| formula | symmetry | system | method | result | experimental value |
|---|---|---|---|---|---|
| β-brass (ZnCu) | - | under biaxial strain of +2% in the (111) plane | SevenNet-0 (machine-learned potential) | strain-induced change in total energy 5.019 meV per atom; average in-plane stress (tensile positive) 3.081 GPa | - |
| fcc iridium | No. 225 | - | DFT-PBEsol | volume 14.1 Å³ per atom | volume = 14.15 Å³/atom (diffraction) |
| ordered Ga0.5Al0.5N | No. 160 | - | DFT-r2SCAN | electron effective mass 0.24 m₀ | - |
| CuAu-ordered Ga0.5Al0.5As | - | +0.8% uniaxial strain parallel to [001] | DFT-PBE | orientationally averaged effective hole mass (harmonic average) 0.152 m₀ | - |
| ordered Mg0.5Cd0.5Ag | No. 123 | - | DFT (LDA) | density of electronic states g(E) within roughly 0.4 eV on either side of the Fermi level 0.262 states/eV per atom | - |
| YGaN2 | No. 115 | - | PET-OMAD-S (machine-learned potential) | lowest zone-centre optic mode frequency (negative when imaginary) 159.3 1/cm | - |
| anatase titanium(IV) oxide | No. 141 | - | HSE03 | calculated direct band gap 3.724 eV | smallest direct gap = 3.5 eV (anatase) |
| Al2InPAs2 | No. 119 | under biaxial strain of -0.75% in the (001) plane | DFT-PBEsol | calculated direct band gap 1.179 eV | - |
| AlBP2 | No. 115 | -1% uniaxial strain parallel to [100] | DFT-PBEsol | longitudinal wave velocity of the polycrystalline aggregate 9.067 km s⁻¹; polycrystalline transverse sound velocity 5.314 km s⁻¹; Debye temperature ΘD from the average sound velocity 702.4 K | - |
| ordered ScZn0.5Cd0.5 | No. 225 | - | DFT-PBEsol | longitudinal wave velocity of the polycrystalline aggregate 4.854 km s⁻¹; polycrystalline transverse sound velocity 2.658 km s⁻¹; Debye temperature ΘD from the average sound velocity 326.9 K | - |
| GaBP2 | No. 115 | under biaxial strain of +1% in the (001) plane | DFT-PBEsol | ε⊥ (normal to the (001) plane) -0.641 % | - |
| calcium dicarbide-I | - | at 5 gigapascals | r²SCAN+D3(BJ) | volume 14.6 Å³ per atom | CaC2 (P-1) at ambient pressure: volume = 16.32 Å³/atom (diffraction) |